| formula | space group | system | experiment | method | remark | result |
|---|---|---|---|---|---|---|
| Sc3Y2N5 | R-3m | uniaxial [0001] strain of -3% | - | DFT (PBEsol) | - | average volume per atom 12 A^3/atom |
| Mg3SbBi | P3m1 | biaxially strained by +1.6% in the (0001) plane | - | DFT (PBEsol) | - | perpendicular strain ε_⊥ along the (0001) normal -1.029 % |
| Ga3Sc2YN6 | Cm | - | - | DFT (PBEsol) | - | electron band mass 0.51 mₑ |
| cubic perovskite barium stannate | - | uniaxial [110] strain of +1.5% | BaSnO3 (cubic perovskite, Pm-3m): highest zone-centre phonon 723 cm⁻¹ (single crystal, LO3 mode, flux-grown, far-IR spectroscopy) | PET-OMat-S (machine-learned potential) | without LO-TO splitting | top zone-centre optical mode 575 1/cm |
| alpha-ferrous sulfate | - | +2.4% [100] uniaxial strain, lateral dimensions fixed | - | HSE03 | - | calculated bandgap energy 3.5 eV |
| HgPbS2 | P-4m2 | - | - | HSE06 hybrid DFT | - | calculated bandgap energy 1.2 eV |
| NaClF2 | R-3m | - | - | PBE0@PBE | - | calculated bandgap energy 5.5 eV |
| GeBiGaTe4 | I-4m2 | - | - | DFT (PBE) | - | calculated density 6.572 g/cc; mean nearest-neighbour (NN) spacing 2.965 Å; unit cell dimension a 6.099 Å; lattice parameter c 11.71 Å; average Ga-site bond length (6 nearest neighbors) 2.993 Å |
| hcp aluminum | - | biaxially strained by -1% in the (0001) plane | - | PET-OMat-S (machine-learned potential) | without LO-TO splitting | top zone-centre optical mode 279 1/cm |
| Fe3Co3Si2 | R3m | -1.5% biaxial strain in the (0001) plane | unstrained Fe1.5Co1.5Si (alloy, Fm-3m): saturation moment per atom 1.405 μB (1.8 K, SQUID magnetometry) | DFT-LDA | - | net magnetization 1.3 μB/atom |
| VTlCGe | R3m | - | - | PET-OMat-S (machine-learned potential) | - | G_VRH 4.74 GPa; VRH Young's modulus 13.73 GPa; c11 46.82 GPa; c12 38.40 GPa; c13 48.21 GPa; c33 75.16 GPa |
| SiPb | P6_3mc | - | - | r2SCAN meta-GGA | doubtful: it includes the strain energy of another functional's geometry | heat of formation 0.4 eV/atom |
| AlGaPSb | Pmm2 | +2.25% [010]/[001] shear strain | - | PBE0@PBE | doubtful: the step to a band edge, which was taken from another method's bands, may not hold here | calculated smallest valence-to-conduction band gap at the same k-point 1.660 eV |
| SnTi2MnO6 | R3 | biaxially strained by +1% in the (0001) plane | - | DFT (PBEsol) | - | perpendicular strain ε_⊥ along the (0001) normal -0.845 % |
| ReNaS4 | I4_1/amd | - | - | PET-MAD-S 1.6 (machine-learned potential) | - | average volume per atom 28 A^3/atom |
| WNbS2Se2 | P3m1 | biaxially strained by +3% in the (0001) plane | - | PBE+D3(BJ) | - | unit cell dimension a 3.383 Å; lattice parameter c 12.22 Å; calculated density 6.836 g/cc; mean nearest-neighbour (NN) spacing 2.499 Å; shortest Nb–X distance (X in the first shell) 2.464 Å; maximum distance from Nb to its first-shell neighbors 2.603 Å |
| In2O3 | Pbca | +2.25% shear strain between [100] and [001] | - | r2SCAN+D3(BJ)-ATM | - | E(ε) − E(0) 1.585 meV/atom; shearing stress (τ) 1.813 GPa |
| SnSrN2 | P4/nmm | under an applied pressure of 20 GPa | - | DFT (PBEsol) | - | electron band mass 0.38 mₑ |
| TlAlPAs | P3m1 | - | - | HSE06 hybrid DFT | - | calculated smallest valence-to-conduction band gap at the same k-point 0.321 eV |
| ZrHf2S6 | Immm | - | - | WC | doubtful: it includes the strain energy of another functional's geometry | heat of formation -1.4 eV/atom |
| AlIn5P4As2 | P3m1 | biaxially strained by -2% in the (0001) plane | - | r2SCAN meta-GGA | - | average volume per atom 25 A^3/atom |
| TiNb3Li4 | Im-3m | -3% biaxial strain in the (111) plane | - | DFT-LDA | - | mean density of states in a window of roughly ±0.2 eV centred on E_F 0.521 states/eV per atom; E(ε) − E(0) 15.33 meV/atom; average in-plane stress (tensile positive) -5.440 GPa |
| RhIrO4 | Cmmm | -0.8% uniaxial strain along [001] | - | DFT (PBEsol) | - | mean density of states in a window of roughly ±0.2 eV centred on E_F 0.503 states/eV per atom; E(ε) − E(0) 0.964 meV/atom; σ (uniaxial, tension positive) -3.685 GPa |
| ordered InAs0.5Sb0.5 | P3m1 | - | - | PET-MAD-S 1.6 (machine-learned potential) | - | average volume per atom 32 A^3/atom |
| NiPtSi2 | P2_1 | biaxially strained by +3% in the (001) plane | - | TPSS | doubtful | E(ε) − E(0) 11.56 meV/atom |
| Ga7N6As | R3m | - | - | GFN1-xTB (tight binding) | without LO-TO splitting | top zone-centre optical mode 480 1/cm |
| ordered Mg0.75Zn0.25S | R-3m | under an applied pressure of 6 GPa | - | DFT (PBE) | - | calculated bandgap energy 1.9 eV |
| gamma-copper(I) iodide | F-43m | biaxially strained by +2% in the (111) plane | unstrained CuI (F-43m): electron mass 0.33 m_e (weighted average over directions) | DFT (PBE) | - | electron band mass 0.15 mₑ |
| Ni2MnScP2 | Pmn2_1 | biaxially strained by +2% in the (001) plane | - | DFT (PBEsol) | - | mean density of states in a window of roughly ±0.4 eV centred on E_F 0.550 states/eV per atom; spin polarization around the Fermi energy 4.51 %; largest on-site spin moment 3.192 Bohr magnetons; E(ε) − E(0) 6.960 meV/atom; average in-plane stress (tensile positive) 4.408 GPa |
| β-iron monoboride | - | - | band gap 0 eV (a metal, no gap) | BLYP | - | calculated bandgap energy 0.0 eV |
| 15R-zinc sulfide | - | relaxed from R3m polymorph 2 | - | PET-OMAD-S (machine-learned potential) | - | E − E(R3m, form 1) 0.46 meV/atom |
| Ga4AlAs5 | I-4m2 | - | - | DFT-LDA | without LO-TO splitting | top zone-centre optical mode 386 1/cm |